Calculated properties

r2SCAN meta-GGA gives Tl2Bi2MgTe5 (space group P3m1) an average volume per atom of 35.6 Å³/atom.
r²SCAN+rVV10 predicts that ZnSiTe3 (space group C2221, no. 20) has an average volume per atom of 30.6 Å³/atom.
optB86b-vdW gives CdZnSe2 (space group R3m, no. 160) an average volume per atom of 25.9 Å³/atom.
r2SCAN meta-GGA gives ZnBrCl (space group Pna21) an average volume per atom of 28.3 Å³/atom.
r²SCAN+rVV10 predicts that Sr3BiBr3 (space group Pm-3m, no. 221) has an average volume per atom of 38.0 Å³/atom.
r²SCAN+rVV10 predicts that Pb2InS2Cl (space group P3m1, no. 156) has an average volume per atom of 28.0 Å³/atom.
r²SCAN+rVV10 predicts that Na2SrSe2 (space group P-3m1, no. 164) has an average volume per atom of 27.3 Å³/atom.
DFT (PBE) predicts that Ta3Ru4Rh2B6 (space group P1, no. 1) has an average volume per atom of 11.4 Å³/atom.
r²SCAN+rVV10 gives WMoO6 (space group P21, no. 4) an average volume per atom of 12.7 Å³/atom.
DFT (PBEsol) gives CsPbClF2 (space group Amm2, no. 38) an average volume per atom of 26.2 Å³/atom.
PBE+D3 predicts that BiSBr (space group Pnma) has an average volume per atom of 30.0 Å³/atom. As measured, it has a volume of 26.00 Å³/atom (diffraction).
r²SCAN+rVV10 predicts that AgZn2GaTe4 (space group Pmn21, no. 31) has an average volume per atom of 29.1 Å³/atom.
r2SCAN meta-GGA gives KBaScF6 (space group F-43m, no. 216) an average volume per atom of 15.8 Å³/atom.
r²SCAN+rVV10 gives LiLaSnS4 (space group Ama2, no. 40) an average volume per atom of 23.6 Å³/atom.
r²SCAN+U predicts that La2CoAlO6 (space group R-3, no. 148) has an average volume per atom of 10.9 Å³/atom.
r2SCAN meta-GGA predicts that LuTcMn2B2 (space group Cmmm) has an average volume per atom of 12.8 Å³/atom.
r²SCAN+rVV10 gives Rb2In4O7 (space group P-31m, no. 162) an average volume per atom of 15.5 Å³/atom.
r2SCAN meta-GGA gives Hf4CN3 (space group R-3m) an average volume per atom of 11.8 Å³/atom.
r2SCAN meta-GGA predicts that MgZnMo3N5 (space group P3m1) has an average volume per atom of 9.8 Å³/atom.
HSE06 hybrid DFT gives Be2GeO4 (space group P21/c) an average volume per atom of 9.5 Å³/atom.
r²SCAN+rVV10 gives Na2Ti2As2O (space group I4/mmm, no. 139) an average volume per atom of 17.8 Å³/atom.
r2SCAN meta-GGA predicts that Ti2Nb (space group P-3m1) has an average volume per atom of 17.6 Å³/atom.
DFT (PBEsol) gives CaHg2Zn3 (space group P6/mmm, no. 191) an average volume per atom of 19.6 Å³/atom.
r²SCAN+rVV10 predicts that KB2F7 (space group C2) has an average volume per atom of 13.5 Å³/atom.
B3LYP gives anti-ReO3-type sodium nitride an average volume per atom of 26.1 Å³/atom. Experimentally, it has a volume of 26.37 Å³/atom (293 K, diffraction).
r2SCAN meta-GGA gives CsV3O6(SeO3)2 (space group P63, no. 173) an average volume per atom of 14.3 Å³/atom. Experimentally, CsV3O6(SeO3)2 (P63) has a volume of 14.33 Å³/atom (298 K, diffraction).
r²SCAN+rVV10 predicts that Ca3AsP (space group R-3, no. 148) has an average volume per atom of 29.7 Å³/atom.
r²SCAN+rVV10 predicts that SrMg5SbAs3 (space group P3m1, no. 156) has an average volume per atom of 24.1 Å³/atom.
HSE06 hybrid DFT gives Mg4P2Te (space group I-4m2, no. 119) an average volume per atom of 25.1 Å³/atom.
r2SCAN meta-GGA gives Zr3Ti3WSb2 (space group P-62m) an average volume per atom of 20.2 Å³/atom.
r²SCAN+rVV10 gives Sr3Cd6Sb4P2 (space group C2/m, no. 12) an average volume per atom of 28.0 Å³/atom.
r2SCAN meta-GGA predicts that Bi2Ga4O9 (space group Pbam, no. 55) has an average volume per atom of 13.0 Å³/atom. Experimentally, it has a volume of 12.65 Å³/atom (293 K, diffraction).